Q: What does PET-OMat-S (machine-learned potential) give for wurtzite indium(III) antimonide (+1.5% uniaxial strain along [0001])?
A: The average volume per atom is 37 A^3/atom.
In the lab, unstrained InSb (F-43m) shows a volume of 33.98 Å³/atom (diffraction).

Q: What does PBEsol give for LiTiPdIn (F-43m, #216)?
A: The formation energy per atom is -0.5 eV atom⁻¹.

Task: estimate the LDA result for GaBiO<sub>4</sub> (Cmmm, #65) (+6.75% shear strain between [100] and [001]) (remark: without LO-TO splitting).
Answer: top zone-centre optical mode 724 cm^-1

Q: What does r²SCAN give for Mg2PbSiPAs3 (P1)?
A: The average volume per atom is 26 A^3/atom.

Q: What does HSE06 give for SnZrGe<sub>2</sub>O<sub>7</sub> (C2, #5)?
A: The theoretical smallest valence-to-conduction band gap at the same k-point is 4.137 eV.

Task: estimate the r²SCAN+SOC result for YPtInAl4 (P4/mmm).
Answer: electronic density of states near the Fermi level (within about 0.2 eV) 0.355 states/eV per atom

Q: What does HSE03 give for TiAg<sub>3</sub> (P6<sub>3</sub>/mmc, #194) (+2% biaxial strain in the (0001) plane, other dimensions held)?
A: The net magnetization is 0.5 Bohr magnetons per atom.

Q: What does PBEsol give for RuW<sub>2</sub>N<sub>3</sub> (Cm, #8)?
A: The electronic density of states near the Fermi level (within about 0.2 eV) is 0.291 states/eV per atom, the modulus of rigidity (Hill average) is 142.2 GPa, the E<sub>VRH</sub> is 371.2 GPa, the Drude plasma energy ħω_p averaged over directions is 3.286 eV, the direction-averaged ρλ is 19.09 10⁻¹⁶ Ω m² and the Voigt-Reuss-Hill Poisson ratio ν<sub>VRH</sub> is 0.305.

Q: What does r²SCAN+D3(BJ)-ATM give for ScV3O4Br4 (Fmm2)?
A: The average volume per atom is 19 A^3/atom.

Q: What does PBEsol give for SnSi<sub>5</sub>As<sub>8</sub> (Pm, #6)?
A: The electronic density of states near the Fermi level (within about 0.4 eV) is 0.222 states/eV per atom.

Q: What does PET-MAD-S 1.6 (machine-learned potential) give for W<sub>3</sub>Mo<sub>5</sub> (Fmmm, #69)?
A: The formation energy per atom is 0.0 eV atom⁻¹.

Q: What does vdW-DF3-opt1 give for Ag<sub>5</sub>SnSb (P4/mmm, #123)?
A: The theoretical band-gap energy is 0.0 eV.

Q: What does LDA give for Mg<sub>2</sub>Sn<sub>2</sub>P<sub>3</sub>As (C2, #5) (+2.25% biaxial strain in the (001) plane, other dimensions held)?
A: The strain-induced change in total energy is 10.41 meV per atom and the ⟨σ<sub>∥</sub>⟩ (tension positive) is 2.801 GPa.

Task: estimate the PBEsol result for TiNiCu (Cmcm, #63).
Answer: θ<sub>D</sub> from elastic constants 375.5 K

Q: What does PBEsol give for BaSr<sub>3</sub>Mg<sub>2</sub>As<sub>4</sub> (Cm, #8)?
A: The lowest zone-center optical phonon frequency (negative if imaginary) is 67.60 cm^-1.

Task: estimate the HSE06 result for Ni<sub>4</sub>SnSiO<sub>8</sub> (F-43m, #216) (at 4 GPa).
Answer: net magnetization 0.6 Bohr magnetons per atom

Q: What does PET-OMat-S (machine-learned potential) give for TiRuV<sub>2</sub>N<sub>4</sub> (P3m1, #156)?
A: The lowest zone-center optical phonon frequency (negative if imaginary) is 80.64 cm^-1.

Task: estimate the HSE06 result for CoFe<sub>2</sub>Cu<sub>2</sub> (P2/m, #10).
Answer: average volume per atom 12 A^3/atom

Task: estimate the r²SCAN result for Rb<sub>2</sub>NaLiZn<sub>2</sub>Se<sub>4</sub> (C222, #21).
Answer: formation energy per atom -1.2 eV atom⁻¹

Task: estimate the PBEsol result for Hf2SnPtS8 (C2/m).
Answer: modulus of rigidity (Hill average) 26.54 GPa, E<sub>VRH</sub> 65.49 GPa, Voigt-Reuss-Hill Poisson ratio ν<sub>VRH</sub> 0.234, longitudinal sound speed in the polycrystalline material 3.595 km s⁻¹ and transverse acoustic velocity v<sub>T</sub> in polycrystalline form 2.119 km s⁻¹

Task: estimate the AM05 result for MgCd<sub>5</sub>Se<sub>2</sub>Te<sub>4</sub> (P3m1, #156).
Answer: m<sub>h</sub>* (harmonic average over directions) 0.219 m₀

Task: estimate the PBEsol result for lanthanum lutetium oxide (P3m1, #156) (at 6 GPa).
Answer: lowest zone-center optical phonon frequency (negative if imaginary) 107.0 cm^-1, directionally averaged lattice thermal conductivity κ<sub>L</sub> at 300 K 7.199 W m-1 K-1, κ<sub>lat</sub> ⊥ c at 300 K 6.867 W m-1 K-1, c-axis κ<sub>lat</sub> at 300 K 7.864 W m-1 K-1 and direction-averaged lattice contribution to the thermal conductivity at 300 K with every element isotopically pure 7.200 W m-1 K-1

Task: estimate the PBEsol+SOC result for CoCuAg<sub>8</sub> (Cmmm, #65) (remark: not the ground state).
Answer: theoretical band-gap energy 0.0 eV

Task: estimate the PBEsol result for HZO (Pc, #7).
Answer: average high-frequency dielectric constant 5.129 and mean long-wavelength refractive index 2.265

Q: What does PBEsol give for AgInSe2O8 (C2/m)?
A: The average volume per atom is 15 A^3/atom.

Task: estimate the CAM-B3LYP result for MgZn5S5Se (P3m1) (on the lattice of CdZn5S5Se).
Answer: theoretical smallest valence-to-conduction band gap at the same k-point 5.465 eV

Q: What does PBEsol give for copper(II) oxide (P4<sub>2</sub>/mmc, #131) (-1.6% uniaxial strain along [100])?
A: The lowest zone-center optical phonon frequency (negative if imaginary) is 171.9 cm^-1.

Q: What does r²SCAN+SOC give for MgYZn<sub>2</sub>Al (I-4m2, #119) (on the lattice of MgYZn2In)?
A: The electronic density of states near the Fermi level (within about 0.2 eV) is 0.434 states/eV per atom.

Q: What does LDA give for Na<sub>2</sub>LiRhH<sub>6</sub> (Fm-3m, #225)?
A: The compression modulus is 47 GPa.

Q: What does r²SCAN give for D022 TaPt3 (I4/mmm)?
A: The electronic density of states near the Fermi level (within about 0.2 eV) is 0.356 states/eV per atom and the Fermi-surface average of v<sub>F</sub> is 5.641 10⁵ m/s.

Q: What does PBEsol+SOC give for TiWVC<sub>3</sub> (P3m1, #156) (+1% biaxial strain in the (10-10) plane)?
A: The electronic density of states near the Fermi level (within about 0.2 eV) is 0.494 states/eV per atom.

Task: estimate the r²SCAN result for Sc2O (P63mc) (remark: doubtful).
Answer: resistivity ρ at 300 K 128 uOhm cm